{"formula": "MnCo2NiB4", "sg": "Pm", "xc": "MACE-MPA-0 (machine-learned potential)", "remark": "without LO-TO splitting", "ω_max(Γ) [cm⁻¹]": 709}
{"formula": "ordered W0.5Mo0.5N", "sg": "Cc", "case": "-1% biaxial strain parallel to (001)", "xc": "DFT (r2SCAN)", "mean atomic volume [Å^3/atom]": 10.1}
{"formula": "ordered SrZrSe1.5Te1.5", "sg": "Amm2", "xc": "rev-vdW-DF2", "electronic DOS in a window of about ±0.2 eV centered on the Fermi energy [states/eV per atom]": 0.211}
{"formula": "La6HgInC2", "sg": "P4/mmm", "xc": "DFT (PBEsol)", "formation energy per atom [eV/atom]": -0.28}
{"formula": "Mg2Ni", "sg": "I4/mcm", "case": "under 20 GPa pressure", "xc": "MACE-MPA-0 (machine-learned potential)", "H − H(P6222) [meV atom⁻¹]": 5.51}
{"formula": "ordered Na0.5Li0.5S", "sg": "P3m1", "xc": "WC", "CBM effective mass [m_e]": 0.51}
{"formula": "Cs2Pb2ClBr5", "sg": "Fmm2", "case": "-2.4% biaxial strain in the (010) plane, other dimensions held", "xc": "rev-vdW-DF2", "harmonic mean of the directional hole effective masses [m_e]": 0.227}
{"formula": "stannite-type copper zinc tin selenide", "case": "+1.6% axial strain in the [100] direction", "xc": "DFT (PBE)", "E(ε) − E(0) [meV atom⁻¹]": 0.750, "σ (uniaxial, tension positive) [GPa]": 0.660}
{"formula": "In2Si3O9", "sg": "P6_3/mcm", "xc": "MACE-MPA-0 (machine-learned potential)", "incompressibility [GPa]": 132}
{"formula": "GaSe", "sg": "P63/mmc", "case": "+3% biaxial strain in the (11-20) plane", "xc": "WC+SOC", "electronic DOS in a window of about ±0.2 eV centered on the Fermi energy [states/eV per atom]": 0.318}
{"formula": "Mn3Cu3SbP2", "sg": "P-6", "xc": "MACE-MPA-0 (machine-learned potential)", "remark": "not the ground state; without LO-TO splitting", "ω_max(Γ) [cm⁻¹]": 294}
{"formula": "TiTaSiGe", "sg": "Pmmm", "case": "+1% biaxial strain in the (001) plane", "xc": "DFT (r2SCAN)", "largest Ta–ligand distance in the first coordination shell [Å]": 2.973, "ε_zz (z normal to the (001) plane) [%]": -0.918}
{"formula": "ordered Cd0.5Zn0.5O", "sg": "P-4m2", "xc": "revTPSS", "remark": "doubtful: it includes the strain energy of another functional's geometry", "formation energy per atom [eV/atom]": -1.12}
{"formula": "Hf2MoN3", "sg": "P-3m1", "xc": "rSCAN", "electronic DOS in a window of about ±0.2 eV centered on the Fermi energy [states/eV per atom]": 0.421}
{"formula": "ZrW2", "sg": "Fd-3m", "xc": "PW91", "mean atomic volume [Å^3/atom]": 18.8, "experiment": "volume 18.51 Å³/atom (diffraction)"}
{"formula": "tungsten(VI) sulfide (WS3)", "sg": "P4/nmm", "xc": "DFT (PBEsol)", "remark": "doubtful", "energy per atom referenced to the P6/mmm structure [meV atom⁻¹]": 3.99}
{"formula": "Zr2SnSiO8", "sg": "I-4m2", "case": "+2% biaxial strain in the (001) plane, other dimensions held", "xc": "DFT (PBEsol)", "CBM effective mass [m_e]": 0.71}
{"formula": "NbWSe3Te", "sg": "P3m1", "xc": "RPBE", "electronic DOS in a window of about ±0.2 eV centered on the Fermi energy [states/eV per atom]": 0.509}
{"formula": "tin(II) oxide (SnO)", "sg": "Pmn2_1", "case": "+1% biaxial strain parallel to (010)", "xc": "HSE06@PBE", "computed electronic band gap [eV]": 2.00, "experiment": "unstrained SnO (P4/nmm): band gap 0.7 eV (indirect, approximate)"}
{"formula": "W2MoGeSi5", "sg": "Cm", "case": "+3% biaxial strain parallel to (001)", "xc": "DFT (r2SCAN)", "largest W–ligand distance in the first coordination shell [Å]": 2.754, "ε_zz (z normal to the (001) plane) [%]": -0.991}
{"formula": "Hf2Zr4CO5", "sg": "P3m1", "xc": "SevenNet-0 (machine-learned potential)", "wavenumber of the lowest-lying optical phonon at the Brillouin zone centre (negative if imaginary) [cm⁻¹]": -29.28}
{"formula": "ordered Zr0.25Ti0.75Re2", "sg": "P3m1", "case": "[11-20]–[1-100] shear strain: +6.75%", "xc": "PET-OMat-S (machine-learned potential)", "E(ε) − E(0) [meV atom⁻¹]": 15.05, "τ [GPa]": 4.420}
{"formula": "NbRe3", "sg": "Cmmm", "xc": "r2SCAN+SOC", "remark": "doubtful: it includes the strain energy of another functional's geometry", "formation energy per atom [eV/atom]": 0.09}
{"formula": "La2Y2N3F3", "sg": "Pm", "case": "+1.6% uniaxial strain along [001]", "xc": "DFT (PBE)", "largest F–ligand distance in the first coordination shell [Å]": 3.149, "avg. transverse strain ε_T [%]": -0.614}